{"compound": "GeSi3W2", "space_group": "#129", "method": "DFT (PBEsol)", "volume per atom [Å^3/atom]": 14}
{"compound": "B2ClFSe2", "space_group": "#38", "method": "DFT (LDA)", "volume per atom [Å^3/atom]": 22}
{"compound": "Ag2MgSn", "space_group": "#123", "method": "MS1", "volume per atom [Å^3/atom]": 19}
{"compound": "Pb3Ge2Si", "space_group": "P3m1", "method": "r2SCAN+rVV10", "volume per atom [Å^3/atom]": 31}
{"compound": "S2Se4SnZr2", "space_group": "#156", "method": "rev-vdW-DF2", "volume per atom [Å^3/atom]": 25}
{"compound": "Ir5RhSi4", "space_group": "C2/m", "system": "+3.6% biaxial strain in the (001) plane", "method": "DFT (PBEsol)", "volume per atom [Å^3/atom]": 15}
{"compound": "trigonal BaSi2", "space_group": "P-3m1", "method": "hybrid DFT (HSE06)", "volume per atom [Å^3/atom]": 25, "expt.": "volume = 25.20 Å³/atom (diffraction)"}
{"compound": "La4Li2Pd3Pt3", "space_group": "#139", "method": "DFT (r2SCAN)", "volume per atom [Å^3/atom]": 21}